Computed values

monoclinic GaVC2 in Cm, ε_biax = +4.5% in the (001) plane, all other strains zero
functional: DFT (PBEsol)
calculated smallest direct gap: 0.719 eV

B2 TiPt in Pm-3m
functional: DFT (PBE)
N(E) within ~0.2 eV of EF: 1.470 states/eV per atom
average electron speed at the Fermi level: 3.779 10⁵ m/s
elastic stiffness c11: 153.3 GPa
elastic stiffness c12: 200.0 GPa
elastic stiffness c44: 49.88 GPa

tetragonal Na3PO4 in I-42m, constrained to the Na3VO4 lattice
functional: DFT (LDA)
remark: without LO-TO splitting
highest optical phonon frequency at Γ: 956 cm⁻¹

trigonal Cd2AsI in P3m1
functional: DFT (PBE)
compression modulus: 16 GPa

rutile SnO2 in P42/mnm, +1% isotropic strain within the (001) plane
functional: DFT (PBEsol)
lattice strain perpendicular to the (001) planes: -0.677 %

2H-WS2 in P63/mmc, +3% isotropic strain within the (0001) plane
functional: rVV10
remark: without LO-TO splitting
highest optical phonon frequency at Γ: 402 cm⁻¹
experimental value: WS2 (P63/mmc): highest zone-centre phonon 438 cm⁻¹ (at 300 K, by infrared reflectance, on a pressed pellet)

CdSiCS in P3m1, -1.5% uniaxial strain along [0001], other dimensions held
functional: DFT (PBE)
mh* (harmonic average over directions): 0.476 m₀
strain energy per atom: 3.492 meV per atom
applied uniaxial stress (σ > 0 for tension): -4.720 GPa

monoclinic PdPtGe in Pm, -0.8% isotropic strain within the (010) plane
functional: DFT (PBE)
cell volume per atom: 15.6 Å3/atom

Ta4S3Se5 in Pm
functional: PBE+D3(BJ)
shortest S–X distance (X in the first shell): 2.452 Å
first-shell S bond distance (max.): 2.480 Å

Fe2CoPt3Ni2 in Pmm2
functional: DFT (PBEsol)
maximum local spin moment: 2.999 μB

trigonal ScAlN2 in P3m1, external pressure of 16 GPa
functional: DFT (PBE)
relative permittivity εr (electronic contribution, averaged over directions): 6.143

orthorhombic LiTaO3 in Cmcm
functional: MACE-MPA-0 (machine-learned potential)
cell volume per atom: 14.8 Å3/atom
experimental value: LiTaO3 (R3c): volume 10.56 Å³/atom (diffraction)

cubic BaBrI in F-43m
functional: MACE-MPA-0+D3(BJ) (machine-learned potential)
softest optical mode frequency at q = 0 (negative if unstable): 82.80 cm⁻¹

monoclinic Li4SiCO6 in C2
functional: HSE03
calculated smallest direct gap: 5.264 eV

cubic ZrCoAs in F-43m
functional: DFT (r2SCAN)
cell volume per atom: 16.3 Å3/atom

monoclinic CuScW2O8 in P2
functional: DFT (PBEsol)
cell volume per atom: 11.3 Å3/atom

MnFeBr4, sheet, +4% uniaxial strain in its plane, at right angles to a shortest lattice vector, other dimensions held
functional: MACE-MPA-0 (machine-learned potential)
strain energy per atom: 6.247 meV per atom
uniaxial membrane stress (negative in compression): 1.119 N/m

orthorhombic tridymite (SiO2) in C2221, +1.6% uniaxial strain along [100], other dimensions held
functional: DFT (PBE)
average nearest-neighbour interatomic distance: 1.620 Å
shortest O–X distance (X in the first shell): 1.614 Å
first-shell O bond distance (max.): 1.626 Å

BaSrZr2S6 in P-6m2, at 4 GPa
functional: PET-OMAD-S (machine-learned potential)
cell volume per atom: 22.1 Å3/atom

Al5Sb4As in I-4
functional: PET-MAD-S 1.6+D3(BJ) (machine-learned potential)
cell volume per atom: 27.7 Å3/atom

monoclinic Ga3AlSb2As2 in Cm
functional: DFT (PBEsol)
formation energy: -0.21 eV atom⁻¹

trigonal InGa5As5Sb in P3m1, -2.4% isotropic strain within the (0001) plane
functional: DFT (r2SCAN)
strain energy per atom: 14.54 meV per atom
half-trace of the in-plane stress tensor (compression negative): -3.963 GPa

hexagonal W3Mo5N8 in P-6m2, external pressure of 2 GPa
functional: DFT (PBEsol)
N(E) within ~0.4 eV of EF: 0.382 states/eV per atom

tetragonal Pt6GeTa in P4/mmm, external pressure of 1.5 GPa
functional: DFT (PBEsol)
cell volume per atom: 15.2 Å3/atom